According to r²SCAN, trigonal HgIn$_3$Sr$_2$ (P3m1, no. 156) has a density of 6.70 g/cm³, an energy above competing phases of 29 meV/atom, a cohesive energy of 2.46 eV/atom and a states at Fermi level of 0.47 per eV per atom.
At the HSE06+D3 level, CdGa4Sb4Se (R3m) shows a calculated band gap of 0.9 eV.
According to HSE06, as a correction to r2SCAN+rVV10, the tetragonal CdGeTe$_4$Tl$_2$(110) surface (I$\bar{4}$2m, no. 121) (remark: about 1.2 eV more on a face of like energy) has an ionisation energy by HSE06 of 3.98 eV and an electron affinity by HSE06 at the most stable face of 3.63 eV.
At the HSE06 level, tetragonal ordered Mg$_{0.25}$Cd$_{0.5}$Zn$_{0.25}$Te (I$\bar{4}$, no. 82) shows a calculated least direct gap of 2.12 eV and a calculated band gap with spin-orbit coupling of 1.82 eV.
According to r²SCAN, ilmenite NiO$_3$Ti (R$\bar{3}$, no. 148) has a calculated band gap of 2.4 eV.
At the HSE06 level, monoclinic BLiO$_3$Zn (Cc, no. 9) shows a calculated band gap of 5.5 eV.
According to PET-MAD, on structures that it relaxed and DFT didn't, the orthorhombic CrHfSi(210) surface (Pnma, no. 62) (remark: on (210), N next to Hf, H to Cr) has a barrier to splitting adsorbed NH3 by a learned potential, which relaxed the structures of 0.94 eV and a transition-state energy for splitting NH3 by a learned potential, which relaxed the structures of -0.548 eV.
According to the study of adsorption in HSE06+D4 (starting from r2SCAN's structures), the orthorhombic CaGa$_2$Se$_4$(112) surface (Fddd, no. 70) has an adsorption energy of O by HSE06+D4 of 1.43 eV, an adsorption energy of S by HSE06+D4 of 0.38 eV and an adsorption energy of O less that of S by HSE06+D4 of 1.05 eV.
At the r2SCAN+rVV10 level, La3AgSnS7 (P63) shows a shear modulus of 32 GPa and a Young's modulus of 82 GPa.
At the r²SCAN level, the triclinic Hf$_{15}$MnO$_{32}$(01$\bar{2}$) surface (P1, no. 1) shows a surface energy of 1.5 J/m2.
According to r²SCAN, cubic Ag (Fm$\bar{3}$m, no. 225) has a bulk modulus of 103 GPa. As measured, it has a bulk modulus of 100 GPa (approximate value).
According to r²SCAN, tetragonal FeNi$_4$ (I4/m, no. 87) has a formation energy of -0.1 eV/atom.
According to r2SCAN+rVV10, rhombohedral ordered AcTe$_{0.5}$Se$_{0.5}$ (R$\bar{3}$m, no. 166) has a density of 8.04 g/cm³, an energy above competing phases of -2 meV/atom, a cohesive energy of 5.19 eV/atom and a states at Fermi level of 0.39 per eV per atom.
At the r²SCAN level, the orthorhombic CoGe$_4$Y$_2$(106) surface (Amm2, no. 38) (treated as non-magnetic) shows a surface energy of 1.1 J/m2.
According to r²SCAN, an isolated Cl solute atom in monoclinic N$_3$W$_2$ (Cm, no. 8) has a heat of solution of Cl on N's site of 1.66 eV, a heat of solution of Cl on N's site at saturation of 3.02 eV and a change of volume by one atom of Cl on N's site of 6.2 Å³.
At the HSE06+D3 level, monoclinic CdSeTe$_2$Zn$_2$ (Cc, no. 9) shows a formation energy of -0.6 eV/atom.
At the HSE06 level, monoclinic Cu$_2$ErScTe$_4$ (P2/m, no. 10) (remark: 4f levels left out) shows a calculated least direct gap of 1.13 eV and a calculated band gap with spin-orbit coupling of 0.49 eV.
According to r²SCAN, a neutral Cu monovacancy (VCu) in orthorhombic AsCuPtSe$_2$ (Cmc2$_1$, no. 36) (Cu-rich) has a formation energy of 0.5 eV.
According to RPBE, tetragonal AsBiGa$_2$ (I$\bar{4}$2d, no. 122) (remark: relaxed again to a volume 13% larger than its try's) has an adsorption energy of H by RPBE of 0.59 eV.
According to r2SCAN, from the Fermi surface, tetragonal Al$_3$Ti (I4/mmm, no. 139) has a mean plasma frequency of 3.34 eV.
At the a hybrid's calculation of manganese's light (HSE06 ΔSCF on r2SCAN+U's structure, scaled to measurement) level, CaIrO3-type F$_3$MgNa shows an energy of Mn²⁺'s emission of 2.004 eV.
According to PBEsol, LiPt7 (Fm-3m) has a density of 19.57 g/cm³, an energy above competing phases of -35 meV/atom and a states at Fermi level of 1.11 per eV per atom.
At the r2SCAN+rVV10 level, tetragonal ordered InSb$_{0.5}$As$_{0.5}$ (I$\bar{4}$2d, no. 122) shows a density of 5.66 g/cm³, an energy above competing phases of 9 meV/atom and a cohesive energy of 3.06 eV/atom.
According to r²SCAN, trigonal LuN$_3$Sc$_2$ (P$\bar{3}$m1, no. 164) has a density of 7.07 g/cm³, an energy above competing phases of 20 meV/atom and a cohesive energy of 6.58 eV/atom.